{"formula": "W2Mo2S5Se3", "sg": "Cm", "case": "free-standing 2D crystal, layer count 2", "xc": "DFT (PBE)", "remark": "doubtful", "CBM depth below vacuum [eV]": 3.71}
{"formula": "Ga2AlN3", "sg": "P3m1", "case": "neutral Al vacancy (site 1 of 2), 36-atom cell", "xc": "DFT (PBE)", "average outward relaxation of the first-neighbor shell around the defect [Å]": 0.275, "largest host-atom relaxation distance [Å]": 0.291}
{"formula": "zinc-blende copper monochloride", "sg": "F-43m", "case": "(110)-oriented surface, 7.5 Å thick film", "experiment": "bulk CuCl (F-43m): band gap = 3.4 eV (0 K)", "xc": "DFT (PBEsol)", "calculated minimum direct band gap [eV]": 1.413}
{"formula": "Sc3InN4", "sg": "I4/mmm", "xc": "PBEsol0", "calculated largest energy gap near the Fermi level [eV]": 2.249, "calculated ε(lowest unoccupied) − ε(highest occupied) [eV]": 2.249}
{"formula": "W2MoS5Se", "sg": "Cm", "xc": "DFT-LDA", "calculated minimum direct band gap [eV]": 1.070}
{"formula": "CdO", "sg": "Fm-3m", "case": "(110) surface, 9.9 Å film", "xc": "DFT (PBEsol)", "DOS near E_F (about ±0.2 eV) [states/eV per atom]": 0.182}
{"formula": "Y2ScAlO6", "sg": "R-3", "case": "neutral vacant Y site, relative to the pure elements, supercell of 40 atoms", "xc": "vdW-DF-cx", "remark": "doubtful: it includes the strain energy of another functional's geometry", "formation energy [eV]": 12.86}
{"formula": "Al2PSb", "sg": "P3m1", "case": "(11-20)-oriented surface, 18.4 Å thick film", "xc": "HSE06@PBE", "E_vac − E_VBM [eV]": 4.93}
{"formula": "CdI2-type MgI2", "sg": "P-3m1", "case": "sheet, 3 layers", "xc": "HSE06+D3(BJ)", "calculated E_gap [eV]": 4.54}
{"formula": "aluminium nitride", "case": "free-standing 2D crystal", "xc": "r2SCAN+D4", "CBM depth below vacuum [eV]": 2.13}
{"formula": "MnCrGe2", "sg": "Fm-3m", "case": "(110) surface, 8.2 Å film", "xc": "DFT-LDA", "net spin moment [μ_B/atom]": 0.80}
{"formula": "tetragonal γ-lithium metaaluminate", "case": "(001)-oriented surface, 7.9 Å thick film", "xc": "LAK", "calculated minimum direct band gap [eV]": 4.309}
{"formula": "CoAg", "sg": "P-6m2", "xc": "DFT (PBEsol)", "ΔH_f [eV per atom]": 0.46}
{"formula": "hexagonal diamond elemental silicon", "sg": "P6_3/mmc", "experiment": "Si (diamond, Fd-3m): bulk modulus = 98 GPa", "xc": "r2SCAN meta-GGA", "B_0 [GPa]": 97}
{"formula": "wurtzite InP", "sg": "P63mc", "case": "(10-10) surface, 10.8 Å film", "experiment": "InP (phase not stated): ionisation energy = 5.69 eV (photothreshold)", "xc": "HSE06@PBE", "E_vac − E_VBM [eV]": 5.53}
{"formula": "Ta2Mo2O11", "sg": "R-3m", "case": "free-standing 2D crystal, layer count 2", "xc": "DFT (PBE)", "E_vac − E_VBM [eV]": 8.75}
{"formula": "NiIn2", "sg": "I4/mcm", "case": "(101)-oriented surface, 8.4 Å thick film", "xc": "DFT (PBE)", "mean distance to the closest neighbouring atom [Å]": 2.640, "vertical distance between the film's topmost and bottommost nuclei [Å]": 7.124, "min. internuclear distance [Å]": 2.589}
{"formula": "B2 ruthenium monosilicide", "case": "(110)-oriented surface, 8.2 Å thick film", "xc": "DFT (PBEsol)", "mean distance to the closest neighbouring atom [Å]": 2.471, "vertical distance between the film's topmost and bottommost nuclei [Å]": 6.212, "min. internuclear distance [Å]": 2.424}
{"formula": "Sn3ZnO4", "sg": "Pmm2", "xc": "HSE06@PBE", "calculated E_gap [eV]": 0.98}
{"formula": "boron nitride", "sg": "P-6m2", "case": "free-standing 2D crystal, layer count 1", "experiment": "BN (hexagonal (h-BN), P63/mmc): smallest direct gap = 6.4 eV (film, 300 K, photocurrent spectroscopy)", "xc": "HSE06 hybrid DFT", "calculated minimum direct band gap [eV]": 6.062}
{"formula": "cobalt metal", "sg": "Fm-3m", "case": "(001)-oriented surface, 8.8 Å thick film", "experiment": "Co (Fm-3m): mean surface energy = 2.282 J/m² (high temperature, near melting point)", "xc": "MEAM (force field)", "E_surf [J m⁻²]": 2.11}
{"formula": "Fe3CoPtNi", "sg": "P3m1", "xc": "PET-OMat-S (machine-learned potential)", "remark": "without LO-TO splitting", "ω_max(Γ) [1/cm]": 259}
{"formula": "diiron arsenide", "sg": "P-62m", "experiment": "Fe2As (P4/nmm): band gap = 0 eV (metallic, no gap)", "xc": "revPBE", "calculated E_gap [eV]": 0.00}
{"formula": "MgTe", "case": "(10-10) film, about 12 Å thick, with S for the outermost Te", "xc": "HSE06@PBE", "calculated E_gap [eV]": 3.10}
{"formula": "zinc-blende boron monophosphide", "case": "(110)-oriented surface, 6.4 Å thick film", "experiment": "bulk BP (F-43m): band gap = 2.2 eV (powder, optical spectroscopy)", "xc": "DFT-LDA", "calculated E_gap [eV]": 0.46}
{"formula": "Fe3CoPdNi", "sg": "Cm", "case": "(010)-oriented surface, 5.4 Å thick film", "xc": "EAM (force field)", "E_surf [J m⁻²]": 1.72}
{"formula": "Zr2NbCN2", "sg": "Imm2", "xc": "r2SCAN meta-GGA", "DOS near E_F (about ±0.2 eV) [states/eV per atom]": 0.319}
{"formula": "MgZnAl4O8", "sg": "F-43m", "case": "neutral Li interstitial, relative to the pure elements, supercell of 28 atoms", "xc": "MACE-MPA-0 (machine-learned potential)", "formation energy [eV]": 1.82}
{"formula": "PtAg3", "sg": "Pm-3m", "case": "(111)-oriented surface, 6.9 Å thick film", "xc": "DFT (PBE)", "remark": "doubtful", "DOS near E_F (about ±0.2 eV) [states/eV per atom]": 0.261}
{"formula": "BiSc2N3", "sg": "Immm", "case": "(010)-oriented surface, 7.2 Å thick film", "xc": "HSE06 hybrid DFT", "E_vac − E_VBM [eV]": 3.72}
{"formula": "germanium", "case": "(111)-oriented surface, 10.0 Å thick hydrogen-passivated film", "xc": "HSEsol", "calculated minimum direct band gap [eV]": 0.962}
{"formula": "Pb2HfTiO6", "sg": "R3m", "xc": "DFT (PBE)", "cell volume per atom [Å³ per atom]": 13.6}